[GFN1-xTB (tight binding)] Ge3Sn4Si (space group Cm, no. 8): volume = 28.0 A^3/atom
[GGA-PBE] Cu7Ni5Al4 intermetallic (space group P-43m, no. 215): volume = 12.0 A^3/atom
[PET-OMAD-S (machine-learned potential)] Al4Sb3P (space group P-43m): volume = 26.7 A^3/atom
[r²SCAN] Hf2SnGeO8 (space group Immm, no. 71): volume = 11.6 A^3/atom
[PET-OMAD-S+D3(BJ) (machine-learned potential)] In4Se3S (space group Cm): volume = 26.7 A^3/atom
[PET-MAD-S 1.6 (machine-learned potential)] ferroelectric LiTaO3 (space group R3c): volume = 10.5 A^3/atom; vs experimental value: volume = 10.57 Å³/atom (293 K, diffraction)
[PET-OMat-S (machine-learned potential)] Y2Sc2AlInN6 (space group Cm, no. 8): volume = 12.5 A^3/atom
[revTPSS] ScAlN2 (space group P-4m2): volume = 12.5 A^3/atom
[GGA-PBEsol] tin germanide (SnGe) (space group P6_3mc, no. 186): volume = 28.5 A^3/atom
[PW91] YRe2GeC (space group Cmcm, no. 63): volume = 16.4 A^3/atom
[PET-OMat-S (machine-learned potential)] lanthanum nickel silicide (LaNiSi) (space group I4_1md, no. 109): volume = 20.4 A^3/atom
[LAK] aluminum gallium antimonide (Al3GaSb4) (space group P-43m, no. 215): volume = 30.7 A^3/atom
[r²SCAN] Ga6P5N (space group Cm, no. 8): volume = 18.6 A^3/atom
[GGA-PBEsol] cubic triniobium tin: volume = 18.4 A^3/atom; vs experimental value: volume = 18.33 Å³/atom (diffraction)
[PET-OMAD-S+D3(BJ) (machine-learned potential)] cadmium zinc chloride (CdZnCl4) (space group C2/m, no. 12): volume = 21.6 A^3/atom
[MACE-MPA-0+D3(BJ) (machine-learned potential)] BiSbSeTe2 (space group Cm, no. 8): volume = 31.0 A^3/atom
[SevenNet-0 (machine-learned potential)] Th4O4Se3S (space group I4mm, no. 107): volume = 19.0 A^3/atom
[rev-vdW-DF2] SrCaBrCl3 (space group R3m, no. 160): volume = 28.2 A^3/atom
[GGA-PBE] shandite-type Ni3Sn2S2: volume = 17.2 A^3/atom; vs experimental value: volume = 16.19 Å³/atom (diffraction)
[SevenNet-0 (machine-learned potential)] ZrTi3N4 (space group Cmmm): volume = 10.4 A^3/atom
[LDA] Ge2Sb2Se3S2 (space group Cm, no. 8): volume = 23.5 A^3/atom
[GGA-PBE] SnSi2CGe2 (space group Cm, no. 8): volume = 19.4 A^3/atom
[PET-MAD-S 1.6 (machine-learned potential)] Pd3Zn (space group P63/mmc): volume = 14.5 A^3/atom
[AM05] Pd6SiGe2 (space group P3): volume = 14.4 A^3/atom
[GGA-PBE] CsCl-type CuPd: volume = 13.7 A^3/atom; vs experimental value: volume = 13.34 Å³/atom (diffraction)
[GGA-PBEsol] CaB2SnO6 (space group R-3, no. 148): volume = 11.0 A^3/atom; vs experimental value: volume = 10.96 Å³/atom (diffraction)
[GGA-PBEsol] perovskite barium tin oxide: volume = 14.1 A^3/atom; vs experimental value: volume = 13.87 Å³/atom (diffraction)
[GGA-PBE] magnesium tin arsenide (MgSnAs2) (space group R3m, no. 160): volume = 28.6 A^3/atom
[BLYP] Cs2PtI6 (space group Fm-3m): volume = 45.9 A^3/atom; vs experimental value: volume = 40.73 Å³/atom (diffraction)
[r²SCAN] Ru3NiPt2Al6 intermetallic (space group Cmmm, no. 65): volume = 13.3 A^3/atom
[LDA] InGa2As3 (space group Imm2): volume = 23.8 A^3/atom
[r²SCAN] SiWO4 (space group Cmmm, no. 65): volume = 9.3 A^3/atom